CSe2 (#62) / PET-OMat-S+D3(BJ) (machine-learned potential) / mean atomic volume 28.6 Å³ per atom
wurtzite BeO (P63mc) / r²SCAN / mean atomic volume 6.9 Å³ per atom; vs experimental value: volume = 6.90 Å³/atom (diffraction)